| formula | symmetry | system | expt. | method | remark | result |
|---|---|---|---|---|---|---|
| Co-Fe compound CoFe | No. 187 | -1.5% equibiaxial strain in (0001), other strain components zero | unstrained CoFe (Pm-3m): saturation moment per atom 2.5 μB (0 K) | r2SCAN | - | magnetization M 2.30 μB/atom |
| molybdenum oxide (MoO₂) | No. 109 | - | MoO2 (P21/c): formation enthalpy -583.7 kJ/mol, or -2.0164 eV/atom (298 K, nonstoichiometric compound) | PBE | - | formation energy from the elements -1.94 eV per atom |
| Ge₂HfSiN₄O₂ | No. 1 | under uniaxial strain of +2% in the [010] direction | - | PBE | - | maximum first-shell bond length around germanium 1.894 Å; average transverse strain -0.637 % |
| B3 AlAs | - | under 3 GPa pressure | AlAs (zincblende, F-43m) at ambient pressure: electron mass 0.35 m_e (300 K) | PBE | - | average electron effective mass 0.31 m_e |
| cesium gold selenide (CsAuSe) | No. 63 | uniaxial strain ∥ [100]: +3.6%, transverse dimensions constant | - | HSE06@PBE | - | computed band gap 2.58 eV |
| Cu-In compound CuIn₄ | No. 12 | - | - | WC | - | density of states N(E) averaged over approximately EF ± 0.2 eV 0.442 states/eV per atom |
| ordered Sn₀.₁Si₀.₄Ge₀.₅ | No. 82 | under uniaxial strain of +1% in the [100] direction | - | PET-OMat-S (machine-learned potential) | - | elastic strain energy 0.652 meV/atom; σ_uniaxial (tensile > 0) 0.930 GPa |
| Se3Cl2 | P21/c | -2.4% uniaxial strain along [100] | - | PBE+D3(BJ) | - | mean atomic volume 25.4 Å³ per atom |
| rock-salt NaBr | Fm-3m | at 1.5 GPa | - | r2SCAN | - | average electron effective mass 0.32 m_e |
| GaPO4 | I-4 | - | - | PBE | without LO-TO splitting | top zone-centre optical mode 1007 cm-1 |
| nickel mercury oxide (NiHgO₂) | No. 14 | - | - | PBEsol | - | formation energy from the elements -0.60 eV per atom |
| manganese cobalt nickel silicide (Mn₃Co₂NiSi₆) | No. 65 | at the lattice parameters of Mn₃Co₂NiGe₆ | - | r2SCAN | - | computed band gap 0.00 eV |
| marcasite-type NiSb₂ | - | biaxial ε∥ = -2.4%, (001) plane | - | SCAN | - | density of states N(E) averaged over approximately EF ± 0.2 eV 0.379 states/eV per atom |
| Ga₇P₆As | No. 44 | - | - | MACE-MPA-0 (machine-learned potential) | - | frequency of the lowest Γ-point optical mode (negative values denote imaginary frequencies) 58.64 cm-1 |
| epsilon-InSe | No. 187 | biaxial ε∥ = -2%, (0001) plane | unstrained InSe (P-6m2): band gap 1.31 eV (4 K, near-band-edge photoluminescence peak) | B3PW91 | - | computed band gap 1.76 eV |
| CdPbSSe | No. 160 | biaxial ε∥ = +0.5%, (112̄0) plane | - | PBEsol | - | mean atomic volume 24.0 Å³ per atom |
| ordered Ge₀.₅Si₀.₅O₂ | No. 65 | under uniaxial strain of +2.4% in the [001] direction | - | PBEsol | - | elastic strain energy 7.211 meV/atom; σ_uniaxial (tensile > 0) 11.13 GPa |
| rubidium manganese antimonide (RbMnSb) | No. 129 | +3% equibiaxial strain in (001), other strain components zero | - | PBEsol | doubtful | hole effective mass (harmonic mean over directions) 0.854 m_e; elastic strain energy 8.893 meV/atom |
| ordered Ta₀.₅Nb₀.₅N | No. 51 | - | - | r²SCAN+SOC | - | formation energy from the elements -1.28 eV per atom |
| Ba2AgAuBi2 | P-6m2 | -1% uniaxial strain along [0001] | - | LDA | - | elastic strain energy 0.503 meV/atom; σ_uniaxial (tensile > 0) -0.430 GPa |
| magnesium tin arsenide (MgSnAs₂) | No. 160 | - | - | PBEsol | doubtful | density of states N(E) averaged over approximately EF ± 0.2 eV 0.071 states/eV per atom |
| Co₄C₂AsCl | No. 187 | - | - | r2SCAN | - | lattice parameter a 3.011 Å; c 10.97 Å; mass density 7.131 g/cm3; average distance from each atom to its closest neighbor 2.092 Å; minimum distance from C to its nearest neighbors 1.911 Å; maximum first-shell bond length around carbon 2.014 Å |
| lead zirconium oxide (Pb₃Zr₂O₇) | No. 139 | - | - | PBEsol | - | hole effective mass (harmonic mean over directions) 0.528 m_e |
| InBAsSb | No. 160 | under 1 GPa pressure | - | PBEsol | - | mean atomic volume 20.4 Å³ per atom |